Relaxed structures from a DFT study of interstitial K in CaF2 (Fm-3m)

They can include metastable forms and reference structures, such as a clean host or a free molecule. Learned potentials proposed many of the starting structures, and made any amorphous part.

A periodic cell (Ca20F40K, charge +1), relaxed in r2SCAN with forces of up to 0.20 eV/Å left:
61
Lattice="-2.7192 5.4383 8.1575 8.1575 5.4383 2.7192 -8.1575 5.4383 -2.7192" pbc="T T T"
F -4.079 4.08 -1.355
F -6.796 6.788 -1.401
Ca -2.725 2.718 -0.017
Ca -5.431 5.441 -0.013
Ca -2.725 8.157 -0.025
F -4.075 4.082 1.341
F -1.363 4.077 1.314
F 1.362 4.087 1.318
F -6.77 6.773 1.317
F -4.057 6.798 1.34
F -1.361 6.795 1.33
F -4.057 9.516 1.339
F -1.361 9.518 1.331
F 1.347 6.787 1.364
F 4.078 6.796 1.364
F 1.347 9.527 1.364
Ca 0.007 2.718 2.53
Ca -2.715 5.434 2.687
Ca 2.726 5.435 2.705
K -8.16 8.156 2.703
Ca -5.275 8.157 2.71
Ca -0.021 8.157 2.683
Ca -2.715 10.88 2.687
F -1.388 4.101 4.027
F 1.388 4.102 4.036
F 6.794 6.798 4.032
F -1.388 12.213 4.026
F -4.058 6.787 4.069
F -1.369 6.819 4.051
F 1.362 6.819 4.053
F 4.083 6.794 4.061
F -9.552 9.54 4.084
F -6.779 9.543 4.094
F -4.058 9.525 4.07
F -1.37 9.495 4.051
F 1.362 9.495 4.053
F -4.106 12.226 4.051
Ca -0.003 5.61 5.418
Ca -2.735 8.156 5.437
Ca 2.735 8.157 5.396
Ca -0.004 10.703 5.418
Ca -5.448 10.878 5.431
Ca -2.893 13.595 5.411
F -4.089 6.796 6.776
F -1.367 6.82 6.785
F 1.361 6.823 6.785
F -4.089 9.517 6.776
F -1.367 9.491 6.785
F 1.361 9.492 6.784
F 4.052 9.525 6.77
F -6.803 12.23 6.786
F -4.104 12.232 6.783
F -1.393 12.209 6.802
F 1.38 12.211 6.814
Ca -2.731 5.437 8.131
Ca -2.73 10.875 8.132
Ca 2.71 10.874 8.15
Ca 0.015 8.157 8.164
Ca -0.015 13.595 8.308
F 1.354 9.521 9.505
F 4.053 9.519 9.501

A periodic cell (Ca20F40K, atomic moments summing to 0.4 μB), relaxed in r2SCAN with forces of up to 0.19 eV/Å left:
61
Lattice="-2.7192 5.4383 8.1575 8.1575 5.4383 2.7192 -8.1575 5.4383 -2.7192" pbc="T T T"
F -4.083 4.076 -1.355
F -6.786 6.793 -1.399
Ca -2.722 2.718 -0.018
Ca -5.418 5.471 -0.038
Ca -0.025 5.464 0
Ca -2.728 8.157 -0.02
Ca -0.024 10.85 0
F -4.075 4.072 1.329
F -1.362 4.076 1.318
F 1.372 4.083 1.319
F -6.758 6.786 1.313
F -4.058 6.8 1.343
F -1.372 6.803 1.332
F -4.059 9.514 1.343
F -1.372 9.51 1.332
F 1.341 6.793 1.363
F 4.074 6.8 1.363
F 1.341 9.52 1.362
Ca 0.023 2.717 2.54
Ca -2.743 5.407 2.676
Ca 2.74 5.405 2.68
K -8.161 8.157 2.7
Ca -5.285 8.156 2.722
Ca -2.742 10.906 2.676
Ca -0.023 8.157 2.773
F -1.39 4.087 4.013
F 1.4 4.089 4.032
F -1.447 6.756 3.976
F 1.439 6.755 3.975
F 4.082 6.802 4.049
F 6.794 6.799 4.037
F -1.447 9.557 3.976
F 1.44 9.557 3.974
F -4.104 12.231 4.044
F -1.39 12.225 4.014
F -4.061 6.794 4.076
F -9.564 9.527 4.087
F -6.771 9.525 4.104
F -4.061 9.519 4.076
Ca -0.004 5.749 5.42
Ca -2.65 8.156 5.441
Ca 2.646 8.157 5.398
Ca -0.003 10.564 5.417
Ca -5.422 10.847 5.443
Ca -2.88 13.596 5.393
F -4.09 6.803 6.79
F -4.09 9.51 6.789
F 4.054 9.521 6.763
F -6.79 12.24 6.784
F -4.104 12.239 6.779
F -1.408 12.227 6.807
F 1.384 12.225 6.823
F -1.445 6.757 6.862
F 1.441 6.756 6.861
F -1.444 9.558 6.862
F 1.441 9.557 6.861
Ca 0.015 8.156 8.07
Ca 2.736 10.905 8.162
Ca -0.027 13.596 8.295
F 1.367 9.512 9.503
F 4.053 9.513 9.499

A periodic cell (Ca20F40K, charge -1), relaxed in r2SCAN with forces of up to 0.10 eV/Å left:
61
Lattice="-2.7192 5.4383 8.1575 8.1575 5.4383 2.7192 -8.1575 5.4383 -2.7192" pbc="T T T"
F -6.559 6.812 -1.321
Ca -2.723 2.898 -0.37
Ca -5.287 5.356 0.035
Ca -2.729 8.158 -0.035
Ca -0.039 0.192 0.118
Ca -0.134 5.335 0.072
F -0.567 2.861 0.554
F -1.377 9.414 1.307
F -4.17 9.478 1.344
F 1.477 4.23 1.44
F -6.73 6.792 1.391
F -4.108 6.912 1.401
F -1.263 6.929 1.382
F 1.379 6.87 1.429
F 1.351 9.603 1.374
F -0.835 11.709 2.121
Ca 0.293 2.704 2.705
Ca 2.854 5.606 2.714
Ca -5.501 8.203 2.73
Ca 0.089 8.26 2.719
Ca -2.713 10.624 2.681
Ca -2.664 5.795 2.75
F 3.41 8.479 3.474
F 4.92 6.373 3.556
F -4.181 12.206 3.769
F -4.116 9.499 4.043
F -6.835 9.604 4.009
F 1.35 4.153 4.099
F -1.434 4.26 4.067
F 1.41 6.795 4.139
F -4.125 6.878 4.119
F -1.272 6.978 4.136
F -9.549 9.639 4.118
F -1.381 9.581 4.142
F 1.243 9.649 4.171
F -1.358 12.517 4.343
K 5.552 8.128 5.143
Ca -5.461 10.986 5.345
Ca -0.028 5.5 5.439
Ca -2.698 8.208 5.498
Ca 2.464 8.28 5.491
Ca -0.094 11.006 5.477
Ca -2.728 13.75 5.592
F -6.837 9.635 6.558
F -4.06 9.667 6.56
F -4.083 6.807 6.712
F 4.028 9.53 6.717
F -4.103 12.334 6.677
F -1.368 6.852 6.822
F 1.271 6.902 6.821
F -1.367 9.58 6.824
F -6.752 12.312 6.761
F 1.29 12.328 6.757
F 1.284 9.637 6.853
F -1.467 12.295 6.928
Ca 2.697 10.937 8.148
Ca -0.088 13.665 8.148
Ca -0.043 8.25 8.204
F 1.319 12.315 9.321
F 1.398 9.577 9.518
F 4.063 9.63 9.533

A periodic cell (Ca20F40K, charge -1), relaxed in r2SCAN with forces of up to 0.13 eV/Å left:
61
Lattice="-2.7192 5.4383 8.1575 8.1575 5.4383 2.7192 -8.1575 5.4383 -2.7192" pbc="T T T"
F -6.782 6.781 -1.335
Ca -2.722 2.671 -0.073
Ca -2.774 8.127 -0.059
Ca -5.421 5.432 -0.041
Ca -0.014 10.823 0.184
F -1.384 6.785 1.125
F -4.065 4.014 1.227
F -1.321 4.012 1.236
F 1.363 4.02 1.32
F -6.785 6.822 1.339
F 1.313 6.769 1.316
F -4.138 9.485 1.292
F -1.432 9.473 1.275
F -4.117 6.78 1.369
F 1.358 9.475 1.36
Ca -2.635 5.41 2.461
Ca 2.692 5.396 2.644
Ca -2.762 10.905 2.61
Ca 0.005 2.718 2.723
Ca -5.468 8.171 2.717
Ca -0.051 8.06 2.829
F -1.363 9.69 3.882
F -1.549 3.872 3.961
F 1.569 6.772 3.973
F 4.12 6.766 3.971
F -6.833 9.516 4.044
F -4.065 9.615 3.991
F 1.438 9.601 4.001
F -4.074 12.305 3.963
F 1.306 4.1 4.072
F 6.824 6.81 4.128
F -9.559 9.481 4.053
F -1.329 12.183 4.073
F -4.332 7.038 4.355
F -0.122 8.03 5.304
Ca -2.509 8.333 5.263
K -2.769 5.453 5.353
Ca 0.149 5.672 5.366
Ca 2.656 8.206 5.375
Ca -5.434 10.801 5.402
Ca 0.019 10.786 5.369
Ca -2.715 13.384 5.409
F 3.925 9.706 6.601
F -4.072 9.374 6.704
F -6.805 9.501 6.731
F -4.088 12.091 6.697
F 1.248 12.233 6.731
F 1.342 9.54 6.821
F -1.392 9.612 6.817
F -6.808 12.212 6.764
F -1.375 12.21 6.78
F -1.505 6.738 6.939
F 1.482 6.776 6.863
F -4.25 6.512 6.986
Ca -0.029 8.128 8.025
Ca -2.718 10.844 8.127
Ca 2.516 10.896 8.138
Ca -0.058 13.597 8.117
F 3.998 9.319 9.367
F 1.302 9.483 9.477
F 1.259 12.251 9.459

A periodic cell (Ca39F78K, charge -1), relaxed in r2SCAN:
118
Lattice="-8.1575 5.4383 8.1575 -8.1575 -8.1575 5.4383 8.1575 5.4383 8.1575" pbc="T T T"
F -1.359 -1.36 1.36
Ca -2.707 -0.014 2.709
F -4.075 -4.079 4.078
F -4.071 -1.391 4.076
F -1.359 -1.359 4.082
F -4.049 1.334 4.056
F -1.327 1.351 4.072
F 1.365 1.363 4.078
Ca -5.438 -5.418 5.45
Ca -2.704 -2.735 5.441
Ca -5.439 -0.19 5.443
Ca 0.021 -0.014 5.438
K -5.438 2.719 5.438
Ca -2.525 2.72 5.441
Ca 2.719 2.719 5.438
F -6.796 -6.795 6.796
F -6.796 -4.077 6.8
F -4.082 -4.075 6.803
F -6.81 -1.392 6.811
F -4.069 -1.391 6.811
F -1.358 -1.357 6.798
F -6.821 1.331 6.825
F -4.055 1.334 6.829
F -1.326 1.351 6.806
F 1.361 1.363 6.795
F -6.827 4.106 6.82
F -4.049 4.105 6.822
F -1.328 4.089 6.808
F 1.364 4.076 6.796
F 4.075 4.075 6.8
Ca -8.139 -5.439 8.142
Ca 2.719 5.417 8.143
Ca -5.439 -2.734 8.184
Ca -8.17 -0.01 8.173
Ca -2.708 -0.009 8.171
Ca 0.019 2.72 8.172
Ca -5.439 2.721 8.353
F -9.483 -4.071 9.507
F -6.797 -4.081 9.521
F -4.079 -4.079 9.521
F -9.518 -1.363 9.52
F -6.795 -1.355 9.521
F -4.083 -1.353 9.52
F -1.36 -1.361 9.517
F -9.517 1.364 9.516
F -6.808 1.353 9.55
F -4.069 1.354 9.549
F -1.361 1.365 9.517
F 1.362 1.357 9.511
F -6.806 4.09 9.544
F -4.071 4.09 9.549
F -1.36 4.077 9.515
F 1.36 4.077 9.521
F 4.078 4.079 9.52
Ca -8.138 -2.705 10.878
Ca -2.74 -2.704 10.877
Ca -10.861 0.018 10.875
Ca -5.439 -0.012 10.902
Ca -0.016 0.017 10.874
Ca -8.173 2.722 10.892
Ca -2.703 2.721 10.893
Ca 2.719 2.699 10.864
Ca -0.012 5.424 10.865
Ca -5.438 5.46 10.891
F -9.516 -1.358 12.231
F -6.799 -1.362 12.24
F -4.078 -1.363 12.238
F -1.36 -1.358 12.232
F -12.229 -1.329 12.24
F -9.519 1.362 12.238
F -6.802 1.361 12.236
F -4.074 1.359 12.238
F -1.36 1.36 12.236
F 1.355 1.36 12.236
F 1.352 4.049 12.23
F -6.798 4.083 12.234
F -4.076 4.082 12.234
F -1.361 4.08 12.241
F -4.083 6.801 12.235
F -1.392 6.788 12.227
F 1.33 6.773 12.211
Ca -10.865 -2.704 13.606
Ca -0.011 -2.704 13.606
Ca -8.174 -0.001 13.579
Ca -2.704 -0.002 13.58
Ca -5.438 2.733 13.571
Ca -0.016 2.703 13.597
Ca -2.739 5.425 13.595
Ca -0.195 8.158 13.594
F -12.238 -1.358 14.949
F -6.806 -1.37 14.924
F -4.071 -1.371 14.927
F -6.807 1.367 14.923
F -4.069 1.368 14.923
F -4.078 6.8 14.95
F -9.517 -1.357 14.958
F -1.359 -1.358 14.957
F -9.516 1.355 14.955
F -1.362 1.355 14.957
F -6.796 4.074 14.95
F -4.082 4.074 14.953
F -1.357 4.082 14.954
F -1.392 6.791 14.966
F -1.391 9.527 14.964
Ca -5.438 -0.001 16.119
Ca -10.897 0 16.3
Ca -8.17 2.73 16.301
Ca -2.707 2.73 16.301
Ca -5.438 5.455 16.287
Ca -2.738 8.158 16.331
F -6.821 1.386 17.643
F -4.053 1.388 17.649
F -9.55 1.37 17.667
F -6.808 4.111 17.661
F -4.068 4.113 17.66
F -4.081 6.798 17.671
Ca -5.438 2.91 19.028
F -6.806 4.109 20.395

A periodic cell (Ca39F78K, charge -1), relaxed in r2SCAN:
118
Lattice="-8.1575 5.4383 8.1575 -8.1575 -8.1575 5.4383 8.1575 5.4383 8.1575" pbc="T T T"
F -1.372 -1.291 1.353
Ca -2.72 -0.023 2.712
F -4.078 -4.091 4.064
F -4.096 -1.374 4.079
F -1.36 -1.359 4.074
F -4.11 1.303 4.066
F -1.357 1.272 4.082
F 1.338 1.381 4.078
Ca -5.439 -5.439 5.416
Ca 0.008 -0.029 5.439
Ca -2.737 2.522 5.433
Ca 2.685 2.747 5.433
Ca -2.744 -2.697 5.451
Ca -5.487 -0.016 5.451
F -6.808 -6.786 6.794
F -6.781 -4.09 6.769
F -4.074 -4.088 6.783
F -6.807 -1.369 6.777
F -4.085 -1.36 6.796
F -1.372 -1.37 6.802
F -4.098 1.309 6.809
F -1.358 1.303 6.805
F -6.806 1.375 6.776
F 1.344 1.364 6.787
F -4.105 4.028 6.83
F -1.377 4.007 6.802
F -6.849 4.086 6.813
F 1.359 4.101 6.8
F 4.061 4.108 6.778
Ca -8.17 -5.416 8.149
Ca -5.426 -2.733 8.119
Ca -5.455 2.717 8.146
Ca 0.004 2.726 8.134
Ca -2.727 -0.019 8.182
Ca 2.741 5.429 8.183
Ca -8.207 -0.042 8.308
Ca -2.749 5.424 8.333
F -9.663 -4.284 9.429
F -6.57 -1.353 9.441
F -9.534 1.591 9.434
F -6.826 -4.053 9.517
F -4.097 -4.07 9.512
F -4.021 -1.359 9.523
F -1.364 -1.357 9.516
F -4.056 1.366 9.515
F -1.361 1.366 9.502
F 1.357 1.358 9.505
F -6.717 1.456 9.478
F -6.809 4.116 9.52
F -1.356 4.063 9.513
F 1.359 4.069 9.514
F 4.076 4.07 9.515
F -4.111 4.07 9.562
K -10.866 -2.714 10.8
Ca -7.969 -2.458 10.832
F -8.233 -0.066 10.841
Ca -10.654 0.18 10.798
Ca -2.729 -2.698 10.873
Ca -0.03 0.019 10.861
Ca -5.49 0.053 10.88
Ca -8.126 2.666 10.88
Ca -2.725 2.71 10.884
Ca 2.727 2.699 10.866
Ca 0.007 5.446 10.871
Ca -5.474 5.452 10.896
F -4.05 -1.345 12.233
F -1.363 -1.345 12.232
F -4.062 1.377 12.24
F -1.361 1.364 12.208
F 1.36 1.354 12.21
F -6.795 4.105 12.246
F -4.082 4.097 12.237
F -1.367 4.092 12.165
F 1.364 4.075 12.207
F -4.103 6.825 12.231
F -1.369 6.813 12.236
F 1.342 6.799 12.237
F -12.31 -1.413 12.278
F -6.654 -1.358 12.344
F -9.549 1.486 12.33
F -6.72 1.454 12.301
F -9.594 -1.437 12.418
Ca -8.153 0.024 13.493
Ca -0.032 -2.702 13.618
Ca -2.731 -0.007 13.579
Ca -5.431 2.745 13.618
Ca 0.019 2.73 13.562
Ca -2.728 5.479 13.575
Ca -0.034 8.138 13.614
F -1.356 4.101 14.762
F -4.105 1.342 14.931
F -1.34 1.355 14.872
F -4.096 4.122 14.922
F -4.118 6.835 14.932
F -1.387 6.816 14.943
F -1.375 9.545 14.945
F -9.529 -1.356 15.021
F -6.817 -1.361 14.959
F -4.084 -1.365 14.964
F -12.262 -1.35 14.991
F -1.377 -1.333 14.961
F -9.528 1.35 14.963
F -6.82 1.365 14.963
F -6.808 4.078 14.969
Ca -2.639 2.794 16.115
Ca -10.878 0.023 16.326
Ca -5.476 -0.005 16.297
Ca -8.195 2.709 16.296
Ca -5.441 5.451 16.315
Ca -2.745 8.193 16.263
F -6.883 1.349 17.667
F -4.209 1.28 17.71
F -9.552 1.372 17.682
F -4.255 4.032 17.657
F -6.886 4.087 17.663
F -4.074 6.807 17.66
Ca -5.64 2.718 19.021
F -6.851 4.096 20.391

A periodic cell (Ca20F40K, charge -1), relaxed in r2SCAN with forces of up to 0.16 eV/Å left:
61
Lattice="-2.7192 5.4383 8.1575 8.1575 5.4383 2.7192 -8.1575 5.4383 -2.7192" pbc="T T T"
F -4.085 4.072 -1.358
F -6.787 6.793 -1.403
Ca -5.402 5.492 -0.06
Ca -2.723 2.719 -0.02
Ca -0.043 5.494 0.023
Ca -2.722 8.157 -0.019
Ca -0.043 10.82 0.022
F -4.074 4.069 1.312
F -1.359 4.07 1.319
F 1.37 4.082 1.315
F -6.741 6.807 1.299
F -4.062 6.805 1.343
F -1.39 6.806 1.332
F -4.062 9.508 1.343
F -1.39 9.508 1.333
F 1.343 6.792 1.365
F 4.072 6.804 1.361
F 1.342 9.522 1.365
Ca 0.031 2.718 2.546
Ca -2.764 5.383 2.659
Ca 2.755 5.383 2.658
K -8.16 8.156 2.701
Ca -5.287 8.157 2.735
Ca -2.764 10.93 2.659
Ca -0.02 8.156 2.865
F -1.49 6.704 3.929
F 1.486 6.705 3.933
F -1.491 9.609 3.929
F 1.486 9.609 3.933
F -1.406 4.066 3.998
F 1.417 4.066 4.017
F 4.083 6.805 4.031
F 6.798 6.805 4.038
F -4.107 12.23 4.045
F -1.405 12.245 3.999
F -4.058 6.792 4.073
F -9.58 9.507 4.101
F -6.758 9.504 4.121
F -4.058 9.521 4.074
Ca -0.003 5.859 5.418
Ca -2.557 8.156 5.436
Ca 2.551 8.157 5.402
Ca -0.003 10.454 5.419
Ca -2.877 13.595 5.384
Ca -5.399 10.821 5.459
F -4.088 6.806 6.806
F -4.088 9.507 6.806
F 4.051 9.523 6.764
F -6.774 12.244 6.786
F -4.103 12.243 6.775
F -1.424 12.247 6.821
F 1.399 12.248 6.84
F -1.493 6.705 6.906
F 1.484 6.703 6.909
F -1.492 9.609 6.907
F 1.484 9.61 6.909
Ca 0.015 8.157 7.973
Ca 2.758 10.931 8.179
Ca -0.038 13.596 8.294
F 1.384 9.508 9.506
F 4.055 9.508 9.494

A periodic cell (Ca39F78K, charge +1), relaxed in r2SCAN:
118
Lattice="-8.1575 5.4383 8.1575 -8.1575 -8.1575 5.4383 8.1575 5.4383 8.1575" pbc="T T T"
F -1.356 -1.364 1.358
Ca -2.705 -0.018 2.707
F -4.079 -4.08 4.079
F -4.073 -1.389 4.079
F -1.363 -1.358 4.084
F -4.05 1.331 4.055
F -1.33 1.351 4.073
F 1.362 1.362 4.079
Ca -2.705 -2.737 5.441
Ca -5.439 -0.188 5.443
Ca 0.022 -0.016 5.438
K -5.441 2.72 5.438
Ca -2.53 2.719 5.44
Ca 2.719 2.719 5.439
Ca -5.438 -5.419 5.453
F -6.796 -6.797 6.794
F -6.795 -4.076 6.799
F -4.081 -4.074 6.802
F -6.806 -1.388 6.809
F -4.071 -1.386 6.809
F -1.363 -1.355 6.796
F -6.825 1.33 6.827
F -4.052 1.334 6.831
F -1.331 1.35 6.805
F 1.36 1.359 6.796
F -6.829 4.106 6.825
F -4.05 4.108 6.825
F -1.331 4.086 6.807
F 1.36 4.074 6.798
F 4.077 4.074 6.8
Ca -8.136 -5.437 8.143
Ca 2.718 5.413 8.143
Ca -5.439 -2.735 8.183
Ca -8.173 -0.015 8.177
Ca -2.706 -0.013 8.177
Ca 0.021 2.717 8.173
Ca -5.439 2.72 8.348
F -9.488 -4.072 9.509
F -6.797 -4.079 9.522
F -4.079 -4.078 9.522
F -9.522 -1.365 9.525
F -6.795 -1.354 9.519
F -4.083 -1.353 9.519
F -1.357 -1.363 9.521
F -9.515 1.363 9.515
F -6.807 1.355 9.549
F -4.072 1.357 9.547
F -1.362 1.364 9.516
F 1.362 1.355 9.515
F -6.806 4.087 9.544
F -4.071 4.088 9.546
F -1.364 4.074 9.512
F 1.361 4.077 9.525
F 4.076 4.079 9.524
Ca -8.136 -2.705 10.879
Ca -2.742 -2.703 10.88
Ca -10.862 0.019 10.877
Ca -5.439 -0.014 10.899
Ca -0.015 0.018 10.876
Ca -8.174 2.721 10.896
Ca -2.703 2.719 10.896
Ca 2.719 2.7 10.863
Ca -0.016 5.42 10.863
Ca -5.438 5.461 10.893
F -9.519 -1.36 12.232
F -6.798 -1.36 12.243
F -4.082 -1.362 12.242
F -1.357 -1.36 12.233
F -12.23 -1.331 12.24
F -9.519 1.361 12.239
F -6.799 1.36 12.237
F -4.079 1.358 12.239
F -1.359 1.359 12.237
F 1.359 1.36 12.238
F -6.796 4.08 12.233
F -4.079 4.079 12.233
F -1.358 4.08 12.243
F 1.353 4.052 12.233
F -4.08 6.801 12.236
F -1.39 6.788 12.229
F 1.329 6.771 12.209
Ca -10.862 -2.701 13.611
Ca -0.015 -2.701 13.611
Ca -8.174 0 13.579
Ca -2.704 -0.002 13.578
Ca -5.438 2.734 13.576
Ca -0.015 2.701 13.598
Ca -2.741 5.423 13.595
Ca -0.191 8.158 13.595
F -12.239 -1.359 14.948
F -6.805 -1.369 14.928
F -4.073 -1.37 14.93
F -6.805 1.364 14.928
F -4.071 1.365 14.926
F -4.079 6.797 14.95
F -9.513 -1.354 14.963
F -1.364 -1.356 14.961
F -9.516 1.355 14.958
F -1.363 1.354 14.959
F -6.796 4.073 14.954
F -4.082 4.072 14.956
F -1.353 4.083 14.951
F -1.388 6.791 14.966
F -1.389 9.525 14.965
Ca -5.439 0 16.126
Ca -10.899 0.001 16.301
Ca -8.173 2.734 16.297
Ca -2.704 2.734 16.298
Ca -5.438 5.455 16.291
Ca -2.742 8.156 16.331
F -6.826 1.387 17.643
F -4.05 1.388 17.647
F -9.547 1.369 17.669
F -6.806 4.107 17.664
F -4.071 4.108 17.664
F -4.081 6.796 17.675
Ca -5.439 2.908 19.03
F -6.805 4.106 20.395

A periodic cell (Ca20F40K, charge -1), relaxed in r2SCAN with forces of up to 0.19 eV/Å left:
61
Lattice="-2.7192 5.4383 8.1575 8.1575 5.4383 2.7192 -8.1575 5.4383 -2.7192" pbc="T T T"
F -4.058 4.057 -1.347
F -6.824 6.775 -1.327
F -4.096 6.789 -1.329
Ca -2.731 2.701 0.006
Ca -5.411 5.364 -0.036
Ca -0.048 5.367 0.047
Ca -2.733 8.142 0.004
F -6.679 6.686 1.241
F -4.082 6.789 1.335
F -1.37 6.789 1.344
F 1.361 6.775 1.343
F -4.085 9.493 1.334
F -1.367 9.491 1.345
F 1.361 9.505 1.336
F -4.072 4.053 1.368
F -1.401 4.056 1.355
F 1.332 4.064 1.388
F 4.062 4.056 1.382
F 4.097 6.789 1.374
Ca 0.026 8.137 2.572
Ca -2.777 5.477 2.685
Ca 2.746 5.478 2.682
Ca -5.612 8.142 2.707
Ca -2.776 10.802 2.685
Ca 8.104 5.476 2.765
Ca -0.03 2.696 2.89
F -1.504 4.145 3.947
F 1.477 4.153 3.954
F -1.408 6.778 4.027
F 1.413 6.791 4.048
F -1.422 9.473 4.017
F 1.403 9.487 4.036
F -1.494 12.114 3.959
F -4.113 6.774 4.069
F 4.089 6.79 4.088
F 6.758 6.789 4.079
F -4.122 9.506 4.072
F -4.062 12.213 4.096
F -9.662 9.594 4.207
F -6.686 9.604 4.212
Ca -0.016 4.998 5.439
Ca -2.885 8.138 5.405
K -0.011 8.138 5.444
Ca 2.861 8.14 5.48
Ca -5.409 10.921 5.483
Ca -0.006 11.277 5.455
Ca -2.57 13.575 5.462
F -4.112 6.79 6.8
F -4.11 9.493 6.799
F -1.431 9.493 6.842
F 4.091 9.503 6.818
F -4.098 12.227 6.834
F -1.433 6.797 6.851
F 1.397 6.811 6.873
F 1.388 9.505 6.851
F -1.501 12.13 6.935
F 1.48 12.139 6.939
Ca 0.005 13.584 8.001
Ca 2.75 10.805 8.199
Ca -0.046 8.141 8.316
F 4.056 9.493 9.552

A periodic cell (Ca20F40K, charge -1), relaxed in r2SCAN:
61
Lattice="-2.7192 5.4383 8.1575 8.1575 5.4383 2.7192 -8.1575 5.4383 -2.7192" pbc="T T T"
F -6.851 6.83 -1.454
Ca -2.728 8.188 -0.232
Ca -5.519 5.536 -0.09
Ca -2.787 2.754 0.1
F -1.24 4.135 1.156
F -4.204 4.268 1.186
F -4.213 6.938 1.211
F -1.296 9.444 1.23
F 1.34 4.106 1.272
F -6.895 6.82 1.29
F -1.393 6.755 1.287
F 1.321 6.838 1.294
F 1.351 9.546 1.307
F -4.12 9.623 1.269
Ca -0.212 2.698 2.64
Ca 2.625 5.425 2.621
Ca -5.661 8.197 2.621
Ca -2.689 5.041 2.66
K -2.762 8.19 2.658
Ca 0.131 8.186 2.695
Ca -2.847 11.347 2.659
F 6.83 6.669 3.902
F 3.854 6.801 3.879
F 1.315 4.118 3.999
F 1.303 6.821 4.033
F -9.534 9.544 4.032
F -6.856 9.548 4.021
F -4.142 9.607 4.04
F 1.363 9.56 4.022
F -1.419 6.757 4.06
F -4.224 6.917 4.078
F -1.313 9.442 4.11
F -1.326 12.106 4.133
F -1.234 4.137 4.154
F -4.291 12.233 4.166
Ca -2.744 13.626 5.218
Ca -0.007 5.518 5.413
Ca 2.838 8.243 5.399
Ca -0.005 10.845 5.413
Ca -5.525 10.861 5.42
Ca -2.802 8.188 5.55
F -6.873 9.546 6.733
F -4.141 9.56 6.745
F -6.844 12.278 6.706
F -4.108 12.262 6.732
F -1.378 12.269 6.741
F 1.278 12.275 6.73
F -4.133 6.826 6.772
F -1.41 6.836 6.754
F 1.289 6.84 6.76
F -1.408 9.543 6.767
F 1.318 9.551 6.775
F 3.947 9.696 6.853
Ca -0.049 8.191 8.095
Ca -2.73 10.951 8.057
Ca 2.643 10.979 8.133
Ca -0.045 13.629 8.093
F 1.32 9.546 9.446
F 4.037 9.557 9.422
F 1.279 12.272 9.441
Ca 5.425 10.844 10.774

A periodic cell (Ca20F40K, charge +1), relaxed in HSE06:
61
Lattice="-2.7192 5.4383 8.1575 8.1575 5.4383 2.7192 -8.1575 5.4383 -2.7192" pbc="T T T"
F -4.084 4.077 -1.35
F -6.794 6.789 -1.406
Ca -2.722 2.718 -0.019
Ca -5.429 5.443 -0.011
Ca -2.722 8.157 -0.019
F -4.075 4.082 1.342
F -1.36 4.079 1.312
F 1.363 4.086 1.312
F -6.768 6.769 1.315
F -4.053 6.797 1.343
F -1.362 6.793 1.334
F -4.053 9.517 1.343
F -1.361 9.52 1.334
F 1.351 6.789 1.367
F 4.073 6.797 1.369
F 1.351 9.524 1.368
Ca 0.007 2.718 2.505
Ca -2.714 5.432 2.688
Ca 2.729 5.432 2.708
K -8.161 8.157 2.699
Ca -5.247 8.157 2.708
Ca -0.027 8.157 2.677
Ca -2.714 10.882 2.688
F -1.388 4.105 4.026
F 1.39 4.105 4.034
F 6.797 6.796 4.031
F -1.388 12.209 4.026
F -4.055 6.789 4.065
F -1.368 6.823 4.056
F 1.36 6.823 4.054
F 4.083 6.793 4.061
F -9.554 9.542 4.085
F -6.776 9.544 4.092
F -4.055 9.524 4.065
F -1.368 9.49 4.056
F 1.36 9.49 4.055
F -4.109 12.227 4.054
Ca -0.003 5.636 5.419
Ca -2.746 8.157 5.443
Ca 2.739 8.157 5.396
Ca -0.003 10.678 5.419
Ca -5.45 10.871 5.432
Ca -2.917 13.595 5.409
F -4.089 6.793 6.777
F -1.366 6.822 6.784
F 1.362 6.823 6.781
F -4.089 9.52 6.777
F -1.366 9.49 6.784
F 1.362 9.492 6.782
F 4.048 9.525 6.773
F -6.803 12.232 6.786
F -4.11 12.236 6.776
F -1.396 12.207 6.803
F 1.383 12.21 6.812
Ca -2.735 10.882 8.13
Ca 0.021 8.157 8.16
Ca 2.707 10.881 8.151
Ca -0.013 13.595 8.333
F 1.355 9.52 9.505
F 4.047 9.516 9.495
Ca 5.422 10.87 10.849

A periodic cell (Ca20F40K, net moment 1 μB), relaxed in HSE06:
61
Lattice="-2.7192 5.4383 8.1575 8.1575 5.4383 2.7192 -8.1575 5.4383 -2.7192" pbc="T T T"
F -4.089 4.074 -1.351
F -6.789 6.792 -1.398
Ca -2.721 2.718 -0.019
Ca -5.417 5.471 -0.034
Ca -0.028 5.471 -0.005
Ca -2.722 8.157 -0.019
Ca -0.028 10.843 -0.005
F -4.068 4.075 1.33
F -1.356 4.074 1.312
F 1.369 4.083 1.321
F -6.753 6.787 1.311
F -4.054 6.801 1.347
F -1.373 6.799 1.326
F -4.054 9.513 1.347
F -1.373 9.514 1.326
F 1.344 6.792 1.36
F 4.069 6.801 1.368
F 1.344 9.521 1.359
Ca 0.022 2.719 2.517
Ca -2.737 5.404 2.675
Ca 2.741 5.404 2.685
K -8.161 8.157 2.7
Ca -5.258 8.157 2.725
Ca -2.737 10.909 2.675
Ca -0.028 8.157 2.768
F -1.393 4.087 4.011
F 1.404 4.087 4.03
F -1.448 6.752 3.977
F 1.439 6.752 3.975
F 4.09 6.8 4.049
F 6.802 6.801 4.032
F -1.448 9.561 3.977
F 1.439 9.561 3.974
F -4.101 12.23 4.047
F -1.392 12.226 4.012
F -4.062 6.792 4.072
F -9.568 9.526 4.089
F -6.77 9.525 4.107
F -4.062 9.522 4.072
Ca -0.004 5.778 5.42
Ca -2.655 8.157 5.444
Ca 2.648 8.156 5.395
Ca -0.003 10.535 5.419
Ca -5.427 10.842 5.444
Ca -2.906 13.595 5.393
F -4.096 6.799 6.788
F -4.096 9.514 6.788
F 4.056 9.521 6.766
F -6.791 12.238 6.793
F -4.11 12.239 6.772
F -1.412 12.228 6.809
F 1.386 12.226 6.826
F -1.446 6.753 6.864
F 1.441 6.752 6.861
F -1.445 9.562 6.863
F 1.441 9.561 6.861
Ca 0.021 8.157 8.07
Ca 2.731 10.909 8.163
Ca -0.028 13.595 8.321
F 1.367 9.514 9.512
F 4.048 9.512 9.491
